Calculated properties

r²SCAN+rVV10 gives Hg₇Cd₁₆IrSe₁₆S₈ (P1, No. 1) an atomic volume of 27.2 Å³ per atom.
DFT (r2SCAN) predicts that DyRhGe (Pnma) has an atomic volume of 18.6 Å³ per atom.
r²SCAN+rVV10 gives Ir₄Si₅ (P2₁/m, No. 11) an atomic volume of 14.4 Å³ per atom.
DFT (r2SCAN) predicts that Ag₂VO₂(AsO₄) (P1̄, No. 2) has an atomic volume of 13.1 Å³ per atom.
DFT (r2SCAN) gives MgCo₆Ge₆ (P6/mmm, No. 191) an atomic volume of 12.8 Å³ per atom. In experiments on it, the volume is 13.27 Å³/atom (diffraction).
DFT (r2SCAN) gives InGa₃Se₄ (Pm, No. 6) an atomic volume of 26.9 Å³ per atom.
DFT (PBEsol) predicts that zinc-blende HgTe has an atomic volume of 34.5 Å³ per atom. In experiments on it, the volume is 33.50 Å³/atom (diffraction).
r²SCAN+rVV10 predicts that Bi₃FeO₇ (C222₁, No. 20) has an atomic volume of 13.5 Å³ per atom.